First-principles data

Q: What does GGA-PBEsol give for ScAlTe3 (space group Pmm2) (2 + 2 superlattice)?
A: The formation energy is -0.6 eV per atom.

Task: estimate the HSE result for CaHLi$_{2}$P (space group #63) (remark: doubtful: it includes the strain energy of another functional's geometry).
Answer: formation energy -0.8 eV per atom

Q: What does r²SCAN give for BaSrCuO3 (space group Pmmm) (1 + 1 superlattice)?
A: The formation energy is -2.2 eV per atom.

Q: What does DFT-LDA give for Mg2Cd2CoCu3 (space group P4mm) (1 + 1 superlattice)?
A: The formation energy is 0.1 eV per atom.

Task: estimate the HSE result for HfZrNi2Ge4 (space group P4mm).
Answer: formation energy -0.6 eV per atom

Q: What does DFT-LDA give for CuIn$_2$AsS$_2$ (space group I$\bar{4}$m2)?
A: The formation energy is -0.4 eV per atom.

Q: What does r²SCAN give for Cl$_{2}$LaPrS$_{2}$ (space group #99) (1 + 1 superlattice) (remark: doubtful: the cell isn't fully relaxed)?
A: The formation energy is -2.5 eV per atom.

Task: estimate the GGA-PBEsol result for Ta2Nb2C3 (space group R-3m) (2 + 2 superlattice).
Answer: formation energy -0.7 eV per atom

Task: estimate the RPA@r2SCAN result for tetragonal IrTi.
Answer: formation energy -0.9 eV per atom

When Mn2Zr (P63/mmc) is measured, the formation enthalpy is -0.2301 eV/atom (high-temperature drop calorimetry).
Q: What does RPA@PBEsol give for cubic Laves phase Mn$_{2}$Zr (remark: doubtful: it includes the strain energy of another functional's geometry)?
A: The formation energy is -0.2 eV per atom.

Q: What does BEEF-vdW give for GeIr$_{4}$Sc$_{2}$Sn (space group #123) (1 + 1 superlattice) (remark: doubtful: it includes the strain energy of another functional's geometry)?
A: The formation energy is -0.7 eV per atom.

Q: What does GGA-PBEsol give for Sc2NAs (space group R-3m)?
A: The formation energy is -1.5 eV per atom.

Task: estimate the PET-OMat-S (machine-learned potential) result for CSiZr$_{3}$ (space group #63).
Answer: formation energy -0.8 eV per atom

Q: What does GGA-PBEsol give for IrPtW$_{2}$ (space group #25) (1 + 1 superlattice)?
A: The formation energy is -0.3 eV per atom.

Q: What does r2SCAN-L give for Ge$_{2}$Ni$_{2}$Y (space group #129) (remark: doubtful: it includes the strain energy of another functional's geometry)?
A: The formation energy is -0.7 eV per atom.

Task: estimate the rSCAN result for IrPbSn (space group #129) (1 + 1 superlattice).
Answer: formation energy -0.1 eV per atom

Q: What does TM give for RuSb (space group Pnma) (remark: doubtful: it includes the strain energy of another functional's geometry)?
A: The formation energy is -0.2 eV per atom.

Task: estimate the GGA-PBEsol result for Pt2Pd2Fe3Co3 (space group Pmn21) (2 + 2 superlattice).
Answer: formation energy 0.0 eV per atom

Task: estimate the r²SCAN result for AuCdPd$_{4}$W$_{2}$ (space group #166) (1 + 1 superlattice).
Answer: formation energy 0.0 eV per atom

Task: estimate the GGA-PBEsol result for Ag$_{2}$AuPt (space group #164) (3 + 3 superlattice).
Answer: formation energy 0.0 eV per atom

Q: What does PET-OMat-S (machine-learned potential) give for Ir$_{2}$SSeSn$_{2}$ (space group #2) (4 + 4 superlattice)?
A: The formation energy is -0.4 eV per atom.

Q: What does HSE give for TaMn2B (space group Cmcm)?
A: The formation energy is 0.4 eV per atom.

Task: estimate the r²SCAN result for Ag$_{2}$AlGaO$_{4}$ (space group #187) (2 + 2 superlattice).
Answer: formation energy -1.8 eV per atom

Q: What does PET-OMat-S (machine-learned potential) give for SnZr$_{3}$ (space group #194)?
A: The formation energy is -0.4 eV per atom.

Q: What does GGA-PBEsol give for CdN$_{2}$Y$_{6}$Zn (space group #51) (2 + 2 superlattice)?
A: The formation energy is -0.8 eV per atom.

Task: estimate the RPA@PBEsol result for AlCoMnPt (space group #216) (remark: doubtful: it includes the strain energy of another functional's geometry).
Answer: formation energy -0.6 eV per atom

Task: estimate the PET-MAD-S 1.6 (machine-learned potential) result for Ag$_{4}$AuPt (space group #164) (4 + 4 superlattice).
Answer: formation energy 0.0 eV per atom

Q: What does MS1 give for Cu$_{2}$HfP$_{2}$SiSnZr (space group #25) (1 + 1 superlattice) (remark: doubtful: it includes the strain energy of another functional's geometry)?
A: The formation energy is -0.5 eV per atom.

Q: What does GGA-PBEsol give for TaTiIr10 (space group Pmma) (2 + 2 superlattice)?
A: The formation energy is -0.4 eV per atom.

Task: estimate the r²SCAN result for AlMo$_{2}$Nb (space group #123).
Answer: formation energy -0.1 eV per atom

Task: estimate the GGA-PBEsol result for CoPdPt$_{6}$Si$_{4}$ (space group #6).
Answer: formation energy -0.6 eV per atom

Task: estimate the SevenNet-l3i5 (machine-learned potential) result for Ag$_{2}$AlGaPd$_{4}$ (space group #47) (2 + 2 superlattice).
Answer: formation energy -0.6 eV per atom